{"formula": "Ag2ClI", "sg": "Amm2", "xc": "LDA", "remark": "doubtful: it relaxed to a cell whose proportions differ from the given one's by over 8%; without LO-TO splitting", "highest optical phonon frequency at Γ [cm^-1]": 168}
{"formula": "VSnS4", "sg": "P3m1", "xc": "PBE+D3(BJ)", "magnetization M [μB per atom]": 0.17}
{"formula": "Al2 Ca1 O6 Zr1", "sg": "R32", "case": "at 1.5 GPa", "xc": "PBEsol", "remark": "doubtful", "me* [m_e]": 1.91}
{"formula": "TaNbCN", "sg": "Pmm2", "xc": "MACE-MPA-0 (machine-learned potential)", "polycrystalline shear modulus in the Voigt-Reuss-Hill approximation [GPa]": 116.2, "polycrystalline Young's modulus (Hill) [GPa]": 311.2, "isotropic Poisson ratio (VRH)": 0.340, "aggregate compressional wave velocity VP [km s⁻¹]": 6.591, "transverse wave speed cT in a polycrystalline solid [km s⁻¹]": 3.246, "elastic-constant Debye temperature TD [K]": 483.6}
{"formula": "Ba3 O9 Ti2 Zr1", "sg": "P4mm", "case": "+2.25% biaxial strain in the (001) plane", "xc": "PBE", "calculated min. direct gap [eV]": 1.898}
{"formula": "Mn6O11F", "sg": "Amm2", "xc": "r2SCAN", "largest atomic spin magnetic moment [μB]": 3.400}
{"formula": "O2 Pb1 Sn1", "sg": "P4mm", "xc": "rVV10", "lattice constant a [Å]": 3.966, "cell parameter along the c axis [Å]": 4.977, "ρ [g/cm³]": 7.593, "mean nearest-neighbor separation [Å]": 2.281}
{"formula": "Ga2 La1 O6 Y1", "sg": "P4/mmm", "xc": "PBE0@PBE", "calculated min. direct gap [eV]": 6.024}
{"formula": "LiAgCl2", "sg": "R-3m", "xc": "r2SCAN", "lattice constant a [Å]": 3.750, "cell parameter along the c axis [Å]": 18.93, "ρ [g/cm³]": 4.012, "mean nearest-neighbor separation [Å]": 2.638}
{"formula": "BaSrTiHfO6", "sg": "I-4", "case": "-1% biaxial strain in the (110) plane", "xc": "PBEsol", "cell parameter along the c axis [Å]": 7.990, "ρ [g/cm³]": 7.077, "mean nearest-neighbor separation [Å]": 2.115, "shortest Ti–neighbor distance in the first coordination shell [Å]": 1.942, "d_max from Ti to its first coordination shell [Å]": 1.984, "strain perpendicular to the (110) plane [%]": 0.616}
{"formula": "Ga1 In2 Sb3", "sg": "Cm", "xc": "PBE", "formation energy per atom [eV per atom]": -0.11}
{"formula": "tetradymite-type Sb2SeTe2", "sg": "R-3m", "case": "+1.5% uniaxial strain along [11-20]", "xc": "SevenNet-0+D3(BJ) (machine-learned potential)", "lowest Γ-point phonon frequency excluding acoustic modes (imaginary reported as negative) [cm^-1]": 43.06}
{"formula": "Al2 Ba1 O6 Zr1", "sg": "P4/mmm", "xc": "PBEsol", "formation energy per atom [eV per atom]": -2.94}
{"formula": "CuCl (copper(I) chloride)", "case": "two-dimensional (2D) nanosheet", "xc": "HSE06", "calculated min. direct gap [eV]": 3.324}
{"formula": "ordered Hf0.75Ti0.25N", "sg": "C2/m", "case": "+1.5% biaxial strain in the (010) plane", "xc": "PET-OMat-S (machine-learned potential)", "mean atomic volume [Å³ per atom]": 11.4}
{"formula": "B1 cesium iodide", "case": "-3% biaxial strain in the (001) plane", "xc": "PBE+D3(BJ)", "remark": "without LO-TO splitting", "highest optical phonon frequency at Γ [cm^-1]": 81, "measured": "unstrained CsI (Pm-3m): highest zone-centre phonon 63.7 cm⁻¹ (give or take 1.7)"}
{"formula": "Bi1 Ga3 P1 Sb1", "sg": "P3m1", "xc": "r2SCAN", "calculated band gap [eV]": 0.00}
{"formula": "Hf1 O3 Se1 Zr1", "sg": "Pmm2", "xc": "MACE-MPA-0+D3(BJ) (machine-learned potential)", "formation energy per atom [eV per atom]": -2.93}
{"formula": "CaCu5-type LaCo5", "sg": "P6/mmm", "xc": "LAK", "density of states N(E) averaged over approximately EF ± 0.2 eV [states/eV per atom]": 1.151, "spin polarization ratio near the Fermi energy [%]": -75.09, "largest atomic spin magnetic moment [μB]": 1.817, "measured": "ordered moment 1.76 μB (for Co, 293 K, time-of-flight neutron powder diffraction)"}
{"formula": "ordered SnS0.5Se1.5", "sg": "C2/m", "case": "+1% biaxial strain in the (100) plane", "xc": "PBE+D3(BJ)", "remark": "doubtful", "mh* (harmonic average over directions) [m_e]": 0.594}
{"formula": "NiAs-type PtSn", "case": "-3% uniaxial strain along [11-20]", "xc": "MACE-MPA-0 (machine-learned potential)", "mean atomic volume [Å³ per atom]": 20.8, "measured": "unstrained PtSn (P63/mmc): volume 19.81 Å³/atom (diffraction)"}
{"formula": "Ag1 Br4 Sc1", "sg": "P2/m", "case": "-2.4% uniaxial strain along [001], other dimensions held", "xc": "PET-MAD-S 1.6+D3(BJ) (machine-learned potential)", "strain energy per atom [meV per atom]": 2.135, "tension-positive uniaxial stress [GPa]": -0.976}
{"formula": "Bi1 In2 Sb1 Te6", "case": "two-dimensional (2D) nanosheet, -2% uniaxial strain along a shortest lattice vector", "xc": "PBE", "remark": "doubtful: the gap is so narrow that the bands may be inverted", "mh* (harmonic average over directions) [m_e]": 0.470}
{"formula": "Al1 Co2 Mo1", "sg": "P4/mmm", "xc": "BLYP", "density of states N(E) averaged over approximately EF ± 0.2 eV [states/eV per atom]": 0.515, "average Fermi velocity [10⁵ m/s]": 3.747}